Computed values

At the GGA-PBE level, BaMn9As5 [P63/mmc] shows a ΔHf of -0.21 eV per atom.
According to GGA-PBEsol, Al2 La1 O6 Sc1 [R3, rhombohedral] (remark: doubtful) has a hole effective mass mh* harmonically averaged over directions of 1.375 m0.
According to GGA-PBEsol, Mg2SnGeN4 [Pc] (+2% biaxial strain in the (001) plane, other dimensions held) has an average electron effective mass of 0.18 m0.
At the optB88-vdW level, NbP [I41md] (-3% biaxial strain in the (001) plane) shows a volume of 15.7 Å³ per atom.
According to PET-MAD-S 1.6 (machine-learned potential), ordered Hf0.6Zr0.4N [R-3m, rhombohedral] has a ΔHf of -1.94 eV per atom.
According to rev-vdW-DF2, Ge1 Sb2 Sc2 Te7 [P3m1, trigonal] (remark: doubtful) has an average electron effective mass of 2.00 m0.
According to GGA-PBEsol, Fe7 O8 [R-3m, rhombohedral] has a ΔHf of -0.98 eV per atom.
At the AM05 level, Pd [Fm-3m, cubic] shows a density of states within about 0.2 eV of the Fermi energy of 2.129 states/eV per atom, a Fermi velocity averaged over the Fermi surface of 2.998 10⁵ m/s, a Hill shear modulus of 55.54 GPa, a Young's modulus E in the Hill approximation of 152.9 GPa, an elastic stiffness c11 of 249.1 GPa and an elastic stiffness c12 of 186.2 GPa. In experiments on it, the shear modulus is 48 GPa (fcc, 293 K), the Young's modulus is 112 GPa, the C11 is 234.1 GPa (fcc, 0 K) and the C12 is 176.1 GPa (fcc, 0 K).
According to WC, ordered Zr1.5Hf1.5N4 [R-3m, rhombohedral] has an average electron effective mass of 0.24 m0.
According to GGA-PBEsol, O4 Si1 Zr1 [I-4m2, tetragonal] has a volume of 11.4 Å³ per atom. Measurements on O4 Si1 Zr1 (I41/amd) find a volume of 10.99 Å³/atom (diffraction).
At the DFT-LDA level, Ge1 N2 Zn1 [P-6m2, hexagonal] (remark: doubtful: it relaxed to a cell whose proportions differ from the given one's by over 8%) shows a ΔHf of 0.36 eV per atom.
At the GGA-PBE level, orthorhombic tridymite (SiO2) [C2221, orthorhombic] shows a longest Si–X distance (X = first-shell neighbor) of 1.626 angstrom.